Measurements on Ga2O3 (C2/m) find an electronic permittivity of 3.53 (β). r2SCAN meta-GGA predicts that β-Ga2O3 (C2/m) has an electronic permittivity by r2SCAN of 3.77.
r2SCAN meta-GGA predicts that BaInAlTe₄ (P4/nbm) has an electronic permittivity by r2SCAN of 6.83.
r2SCAN meta-GGA gives Zr₃TiMo₈O₃₂ (C2) an electronic permittivity by r2SCAN of 4.79.
r2SCAN meta-GGA gives CdAlSbSe (Pca2₁) an electronic permittivity by r2SCAN of 8.10.
r2SCAN meta-GGA predicts that ScAlCO (P6₃mc) has an electronic permittivity by r2SCAN of 7.02.
r2SCAN meta-GGA gives Bi₂SnS₄ (R3̄m) an electronic permittivity by r2SCAN of 13.03.
r2SCAN meta-GGA predicts that MgHg₂CdS₄ (I4̄2m) has an electronic permittivity by r2SCAN of 6.24.
r2SCAN meta-GGA gives CaFe2O4-type strontium indate an electronic permittivity by r2SCAN of 4.18.
r2SCAN meta-GGA gives NaDySe₂ (R3̄m) an electronic permittivity by r2SCAN of 5.49.
r2SCAN meta-GGA gives ScInS₃ (I4₁/amd) an electronic permittivity by r2SCAN of 6.30.
r2SCAN meta-GGA gives Bi₃InS₆ (R3m) an electronic permittivity by r2SCAN of 10.45.
r2SCAN meta-GGA gives scheelite-type barium molybdate an electronic permittivity by r2SCAN of 3.38.
r2SCAN meta-GGA gives Ag₂CdSnSeS₃ (Cm) an electronic permittivity by r2SCAN of 7.41.
r2SCAN meta-GGA predicts that Na₂AgAlP₂ (Cmce) has an electronic permittivity by r2SCAN of 7.69.
r2SCAN meta-GGA gives spinel mercury indium sulfide an electronic permittivity by r2SCAN of 7.70.
Measurements on ZnIn2Se4 (I-4) find an electronic permittivity of 6.84 (film, nanostructure, transmittance and reflectance). r2SCAN meta-GGA predicts that zinc indium selenide (I4̄) has an electronic permittivity by r2SCAN of 6.88.
r2SCAN meta-GGA predicts that MgCdZn₂S₄ (I4̄2m) has an electronic permittivity by r2SCAN of 4.98.
r2SCAN meta-GGA predicts that TlSmW₂O₈ (C2/c) has an electronic permittivity by r2SCAN of 4.66.
r2SCAN meta-GGA predicts that SnTeS (P2₁/c) has an electronic permittivity by r2SCAN of 7.36.
r2SCAN meta-GGA gives Mg₂HgZnSe₄ (I4̄2m) an electronic permittivity by r2SCAN of 5.95.
r2SCAN meta-GGA gives Cu₂HgSiTe₃S (Cm) an electronic permittivity by r2SCAN of 12.22.
r2SCAN meta-GGA predicts that Cd7Al8SnSb8Te8 (P1) has an electronic permittivity by r2SCAN of 9.72.
r2SCAN meta-GGA gives Cu2CdO4 (I41/a) an electronic permittivity by r2SCAN of 9.68.
r2SCAN meta-GGA predicts that La3GaO6 (Cmc21) has an electronic permittivity by r2SCAN of 4.02.
r2SCAN meta-GGA gives stannite copper cadmium germanium selenide (I4̄2m) an electronic permittivity by r2SCAN of 12.79.
r2SCAN meta-GGA gives Ca₂YNbO₆ (P2₁/c) an electronic permittivity by r2SCAN of 4.27.
r2SCAN meta-GGA gives LaHfSbO₆ (P312) an electronic permittivity by r2SCAN of 3.81.
r2SCAN meta-GGA gives Cs₄Ca₃F₁₀ (I4/mmm) an electronic permittivity by r2SCAN of 2.25.
r2SCAN meta-GGA predicts that ordered Ga₀.₇₅Al₀.₂₅P (P4̄3m) has an electronic permittivity by r2SCAN of 8.84.
r2SCAN meta-GGA predicts that TlNbB₂O₆ (Pna2₁) has an electronic permittivity by r2SCAN of 3.76.
r2SCAN meta-GGA gives sulvanite-type copper vanadium telluride an electronic permittivity by r2SCAN of 10.09.
r2SCAN meta-GGA gives Ga₂GeO₅ (Pnnm) an electronic permittivity by r2SCAN of 3.27.